According to DFT (PBEsol), a (10-11) slab of Nb₂Mo₃ (#166) (11.2 Å thin film) has a density of electronic states g(E) within roughly 0.2 eV on either side of the Fermi level of 0.833 states/eV per atom.

According to r2SCAN meta-GGA, Y₅ScGa₂O₂ (#38) has a density of electronic states g(E) within roughly 0.4 eV on either side of the Fermi level of 0.664 states/eV per atom, a polycrystalline shear modulus in the Voigt-Reuss-Hill approximation of 53.22 GPa, an E_VRH of 132.2 GPa, a ΔE_mix vs. Cmcm Y₃GaO and Cmcm Sc₃GaO of 8.938 meV/atom, a Poisson's ratio νH in the Hill approximation of 0.242 and a longitudinal sound speed in the polycrystalline material of 5.395 km/s.

According to EAM (force field), L12 zirconium trialuminide has a volume per atom of 18.4 Å3/atom. Measurements on ZrAl3 (I4/mmm) find a volume of 17.34 Å³/atom (diffraction).

According to r2SCAN meta-GGA, As(N) (next to 3 Ga and 1 In) in In₄Ga₃AlN₈ (#35) (1 of 16 replaced) has a unit cell dimension a of 6.811 Å, a b of 6.794 Å, a unit-cell edge length c of 9.556 Å, an average distance from the impurity site to the 4 nearest atoms of 2.329 Å and a change in cell volume per atom of 4.545 %.

At the SevenNet-l3i5 (machine-learned potential) level, the (110) surface of Sc2Ni6Si (C2/m) (8.6 Å film) shows a surface energy per unit area of 1.76 J/m^2.

At the DFT-LDA level, Bi substituting for Ti in ilmenite NiTiO3 (R-3) (1 in 8) (remark: not the ground state; doubtful: the moment doesn't fit the electron count, so bands are partly filled on this k-mesh) shows a net spin magnetization integrated over the cell of 15.18 μB and a maximum local spin moment of 1.441 μB.

According to SevenNet-0 (machine-learned potential), Va(B)⁰ in Ga₂AlBAs₄ (#160) (72-atom cell, chemical potentials of the pure elements) has a defect formation enthalpy ΔHf of -1.16 eV.

At the mBEEF level, CuTaNbSb₃ (#24) shows a density of electronic states g(E) within roughly 0.4 eV on either side of the Fermi level of 0.526 states/eV per atom and a ΔE_mix vs. P-4m2 CuNb₂Sb₃ and P-4m2 CuTa₂Sb₃ of -1.223 meV/atom.